Calculated properties

Compound  Symmetry  Theory  Calculated E$_{gap}$ [eV]  experiment
Cs$_{2}$MgBeAs$_{2}$  Ibam  HSE06  1.50  -
monoclinic Gd2O3  C2/m  HSE06  5.29  optical gap = 5.1 eV (roughly, at an unstated temperature, by electron energy-loss spectroscopy, on a thinned polycrystal)